Lattice constant c: calculated and measured

Ni3TeO6 (R3). Calculations give 13.57 Å with DFT (LDA), 13.8 Å with DFT-HSE06 and 13.74 Å with DFT-PBEsol. Experiment gives 13.762 Å (295 K, X-ray powder diffraction), 13.767 Å (292 K, X-ray diffraction) and 13.74 Å (trigonal (rhombohedral lattice), corundum-related, 300 K, hexagonal setting, X-ray diffraction).

SrGa2H2 (P-3m1). Calculations give 4.726 Å with DFT-r2SCAN, 4.726 Å with DFT-PBE and 4.581 Å with DFT-PBEsol. In the lab it is 4.699 Å.

SiO2 (I-42d). Calculations give 7.284 Å with DFT (LDA) and 7.313 Å with DFT-r2SCAN. Measurements give 7.17 Å (β-cristobalite).

Nd3Ga3Ge2O10S3 (P-62c). Calculations give 7.357 Å with DFT-r2SCAN, 7.316 Å with DFT-PBEsol and 7.252 Å with DFT (LDA). In the lab it is 7.337 Å (hexagonal, single crystal).

GdOBr (P4/nmm). Calculations give 7.932 Å with PBE+D3(BJ) and 6.478 Å with DFT-PBEsol. Experiment gives 8.116 Å.

PrMn4Al8 (I4/mmm). Calculations give 5.067 Å with DFT-PBE. Experiment gives 5.143 Å (CeMn4Al8 type).

Ba6EuF12Cl2 (P-6). Calculations give 4.189 Å with PBE+U. Measurements give 4.164 Å (diffraction).

La2Al2I (P63/mmc). Calculations give 17.23 Å with DFT-PBEsol, 17.71 Å with DFT-PBE and 17.8 Å with DFT-r2SCAN. Experiment gives 17.605 Å (diffraction).